DFT (PBEsol) predicts that HfSiO₄ in P2 has a calculated band gap Eg of 4.73 eV. Measurements on HfSiO4 (amorphous) find a band gap of 6.0 eV.
DFT (PBEsol) gives delta-NbN a density of states within about 0.2 eV of the Fermi energy of 0.495 states/eV per atom and a Fermi-surface average of vF of 8.250 10⁵ m/s.
RPBE gives L10 PtCo a density of states within about 0.2 eV of the Fermi energy of 1.144 states/eV per atom, a Fermi-surface average of vF of 3.688 10⁵ m/s, a near-EF spin polarization of -67.03 % and a maximum spin magnetic moment on a single atom of 1.917 μ_B. In the lab, it shows an ordered moment of 1.7 μB (for Co, on a powder).
PBE+D3 predicts that SnSSe in P2/m (+1% uniaxial strain along [001]) has a calculated band gap Eg of 0.70 eV. Measurements on SnSSe (alloy, P-3m1) find a band gap of 1.59 eV (nanostructure, diffuse reflectance).
DFT (PBE) predicts that barium titanium manganese oxide (Ba₂TiMnO₆) in P4/mmm (remark: not the ground state; doubtful) has a density of states within about 0.2 eV of the Fermi energy of 0.119 states/eV per atom and a near-EF spin polarization of 98.56 %.
DFT (PBEsol) gives yttrium scandium vanadium oxide (YScV₂O₆) in P3̄m1 a density of states within about 0.2 eV of the Fermi energy of 0.305 states/eV per atom, a near-EF spin polarization of 51.56 % and a maximum spin magnetic moment on a single atom of 1.721 μ_B.
DFT (PBEsol) predicts that NbNi9Zn2 in P4/mmm has a maximum spin magnetic moment on a single atom of 0.398 μ_B.
PBE+D3(BJ) gives In₂PI in P3m1 (pressure: 1.5 GPa) a length of lattice vector a of 4.042 Å, a cell parameter along the c axis of 23.09 Å, a D_calc of 5.906 g/cm3, a ⟨dNN⟩ of 2.843 Å, a d_min(In–first shell) of 2.467 Å and a longest center-to-vertex distance in the In coordination polyhedron of 3.163 Å.
DFT (PBE) predicts that titanium oxide (TiO₂) in Fd3̄m (-1.5% biaxial strain parallel to (001)) has a mean atomic volume of 24.5 Å^3/atom. In the lab, unstrained TiO2 (P42/mnm) shows a volume of 10.41 Å³/atom (diffraction).
DFT (PBEsol) gives AlB₅N₆ in R3 (pressure: 4 GPa) a directional harmonic mean hole mass ⟨1/mh*⟩⁻¹ of 0.758 m_e.
HSE06@PBE predicts that ZnSiO3 in R32 has a calculated direct band gap of 5.718 eV.
r2SCAN meta-GGA gives CuAu-ordered GaAlAs2 in P-4m2 a calculated direct band gap of 1.349 eV.
DFT (PBEsol) predicts that magnesium zirconium oxide (MgZr₂O₅) in Cmcm (-0.75% biaxial strain parallel to (001)) has a CBM effective mass of 1.38 m_e.
DFT-LDA gives ZrTiN2 in P-6m2 (+0.75% biaxial strain in the (0001) plane) (remark: doubtful) a Fermi-surface average of vF of 4.352 10⁵ m/s.
r2SCAN meta-GGA gives Sn9Ge3O16 in C222 a heat of formation of -1.54 eV per atom.
r2SCAN meta-GGA gives h-BN (uniaxial strain ε = +2% along [112̄0]) (remark: doubtful) a directional harmonic mean hole mass ⟨1/mh*⟩⁻¹ of 1.101 m_e.
DFT (PBEsol) predicts that cadmium mercury sulfide (CdHgS₂) in P3m1 (remark: without LO-TO splitting) has a top zone-centre optical mode of 291 cm⁻¹.
DFT (PBE) predicts that cubic TaBiBa₂O₆ (under uniaxial strain of +1.5% in the [001] direction, other dimensions fixed) has a directional harmonic mean hole mass ⟨1/mh*⟩⁻¹ of 0.372 m_e, an E(ε) − E(0) of 2.430 meV/atom and a longitudinal stress in uniaxial tension (+) or compression (−) of 3.430 GPa.
DFT (PBE) predicts that t-HfO₂ has a mean atomic volume of 11.4 Å^3/atom. Measurements on HfO2 (P21/c) find a volume of 11.53 Å³/atom (diffraction).
SevenNet-l3i5 (machine-learned potential) gives strontium zirconium ruthenium oxide (Sr₂ZrRuO₆) in P4/mmm (uniaxial strain ε = -0.5% along [001]) a mean atomic volume of 13.6 Å^3/atom.
DFT (PBEsol) predicts that Mn₄Li₄PAs₃ in P4mm has a maximum spin magnetic moment on a single atom of 2.854 μ_B.
PET-OMat-S (machine-learned potential) gives Si₂CGe in R3m a mean atomic volume of 15.3 Å^3/atom.
DFT (PBE) gives TaZrC2 in P4/mmm (on the lattice of TaNbC2) a density of states within about 0.2 eV of the Fermi energy of 0.272 states/eV per atom, a Fermi-surface average of vF of 7.599 10⁵ m/s, a direction-averaged Drude plasma frequency of 6.530 eV, a basal-plane Drude plasma energy ħω_p of 6.442 eV, a c-axis unscreened plasma energy of 6.705 eV and a ρ × λ (directional average) of 9.587 10⁻¹⁶ Ω m².
HSE06 hybrid DFT gives NaBiSn2O6 in P4/mmm a calculated direct band gap of 4.390 eV.
PBE+U gives cesium cobalt tin fluoride (Cs₂Co₃SnF₁₂) in R3̄m a mean atomic volume of 17.5 Å^3/atom.
DFT-LDA gives the Hf-Ag compound HfAg in P4/nmm a calculated band gap Eg of 0.00 eV.
PET-OMat-S+D3(BJ) (machine-learned potential) predicts that Ga₂In₂Se₃Te in P3m1 (+1.5% biaxial strain parallel to (0001)) has a mean atomic volume of 28.9 Å^3/atom.
PET-OMat-S (machine-learned potential) predicts that indium antimonide (InSb) in P4/mmm (fixed BiSb cell) has a softest optical mode frequency at q = 0 (negative if unstable) of -31.44 cm⁻¹.
DFT (PBEsol) gives CSiO₄ in F4̄3m a softest optical mode frequency at q = 0 (negative if unstable) of -210.3 cm⁻¹, an average high-frequency dielectric constant of 2.327, a n∞ (orientational average) of 1.526 and an optical anisotropy Δn (ne − no) of 0.000.
r2SCANh+D4 predicts that Cu2InGaO4 in C2/m (+2% uniaxial strain along [001], other dimensions held) has a calculated band gap Eg of 1.53 eV.
DFT (PBEsol) predicts that scandium indium aluminum nitride (Sc₃InAlN₅) in R3m (+1% biaxial strain parallel to (0001)) has a directional harmonic mean hole mass ⟨1/mh*⟩⁻¹ of 0.579 m_e, an E(ε) − E(0) of 3.120 meV/atom and an average in-plane stress (tensile positive) of 4.742 GPa.
WC gives L12 Zn₃Ti a density of states within about 0.2 eV of the Fermi energy of 0.780 states/eV per atom and a Fermi-surface average of vF of 3.567 10⁵ m/s.